Calculated properties

ordered Mg0.25Cd0.25Zn0.5Te (space group I-4), temperature: 300 | DFT (r2SCAN) | lattice thermal conductivity along c at 300 K by the Boltzmann equation in r2SCAN: 6.86 W/(m K)
margarosanite (Ca2PbSi3O9) | DFT (r2SCAN) | volume: 13.1 Å³ per atom [experiment: volume 13.24 Å³/atom (diffraction)]